calcium copper nickel germanide (Ca<sub>2</sub>CuNiGe<sub>2</sub>) (space group P-4m2) by HISS (remark: without LO-TO splitting) => top zone-centre optical mode 226 cm⁻¹
Pb3Zn3SeTe5 (space group P3m1), at 1.5 GPa by DFT-PBEsol (remark: without LO-TO splitting) => top zone-centre optical mode 203 cm⁻¹
strontium magnesium palladium silicide (SrMgPdSi<sub>2</sub>) (space group I-4m2) by PET-OMat-S (machine-learned potential) (remark: without LO-TO splitting) => top zone-centre optical mode 371 cm⁻¹
Cl<sub>6</sub>PbRbSb (space group P312), at 1.5 GPa by DFT-r2SCAN (remark: without LO-TO splitting) => top zone-centre optical mode 254 cm⁻¹
L10 AuCu (space group P4/mmm), +2% uniaxial strain along [110] by EAM (force field) (remark: doubtful: it relaxed to a cell whose proportions differ from the given one's by over 8%; without LO-TO splitting) => top zone-centre optical mode 198 cm⁻¹
Ga3AlN3As (space group P3m1) by PET-OMat-S (machine-learned potential) (remark: without LO-TO splitting) => top zone-centre optical mode 610 cm⁻¹
tungsten iron cobalt silicide (WFeCoSi) (space group F-43m), on the lattice of NbFeCoSi by PET-OMat-S (machine-learned potential) (remark: without LO-TO splitting) => top zone-centre optical mode 250 cm⁻¹
AgSnF6 (space group P-1) by DFT-PBEsol (remark: without LO-TO splitting) => top zone-centre optical mode 580 cm⁻¹
corundum-type O<sub>3</sub>V<sub>2</sub>, -3.6% biaxial strain in the (10-10) plane, other dimensions held by DFT-PBEsol (remark: doubtful; without LO-TO splitting) => top zone-centre optical mode 724 cm⁻¹
C<sub>2</sub>NTi<sub>3</sub> (space group P-3m1), +0.8% uniaxial strain along [1-100] by DFT-PBEsol (remark: without LO-TO splitting) => top zone-centre optical mode 693 cm⁻¹
barium lanthanum zinc silicide (BaLaZn<sub>2</sub>Si<sub>2</sub>) (space group P-3m1), -2% biaxial strain in the (0001) plane by DFT-HSE06 (remark: without LO-TO splitting) => top zone-centre optical mode 327 cm⁻¹
anhydrite (CaO<sub>4</sub>S), -0.8% uniaxial strain along [100] by DFT-PBEsol (remark: without LO-TO splitting) => top zone-centre optical mode 1128 cm⁻¹; vs experiment: unstrained CaO4S (Cmcm): highest zone-centre phonon 1160 cm⁻¹ (Raman)
Lu<sub>4</sub>N<sub>2</sub>O<sub>3</sub> (space group C2/m), on the lattice of La4N2O3 by DFT-r2SCAN (remark: without LO-TO splitting) => top zone-centre optical mode 494 cm⁻¹
VMo intermetallic (space group Pm-3m) by PBEsol+SOC (remark: without LO-TO splitting) => top zone-centre optical mode 300 cm⁻¹
ordered Sn<sub>0.25</sub>Si<sub>0.25</sub>Ge<sub>0.5</sub> (space group P3m1), +3% uniaxial strain along [1-100] by GFN1-xTB (tight binding) (remark: without LO-TO splitting) => top zone-centre optical mode 344 cm⁻¹
rock-salt ZrO (space group Fm-3m) by DFT-r2SCAN (remark: without LO-TO splitting) => top zone-centre optical mode 396 cm⁻¹
BI<sub>3</sub> (space group P6<sub>3</sub>/m), at 2 GPa by HSE06+D3 (remark: without LO-TO splitting) => top zone-centre optical mode 717 cm⁻¹
B<sub>4</sub>NP<sub>3</sub> (space group Imm2), +2% biaxial strain in the (010) plane by rVV10 (remark: without LO-TO splitting) => top zone-centre optical mode 1033 cm⁻¹
Ca<sub>3</sub>ZnAl<sub>3</sub>Ga<sub>2</sub> intermetallic (space group P-62m) by DFT-PBEsol (remark: without LO-TO splitting) => top zone-centre optical mode 263 cm⁻¹
V4Cr (space group I4/m) by DFT-r2SCAN (remark: without LO-TO splitting) => top zone-centre optical mode 282 cm⁻¹
Mg<sub>3</sub>Au<sub>4</sub>Al intermetallic (space group P4/mmm) by PET-OMat-S (machine-learned potential) (remark: without LO-TO splitting) => top zone-centre optical mode 264 cm⁻¹
Cr<sub>2</sub>MoFe intermetallic (space group Fm-3m), on the lattice of V2MoFe by DFT-PBEsol (remark: without LO-TO splitting) => top zone-centre optical mode 233 cm⁻¹
WAg<sub>2</sub> intermetallic (space group Immm) by DFT-PBEsol (remark: without LO-TO splitting) => top zone-centre optical mode 170 cm⁻¹
TiTa<sub>2</sub>W intermetallic (space group P4/mmm) by HISS+SOC (remark: without LO-TO splitting) => top zone-centre optical mode 229 cm⁻¹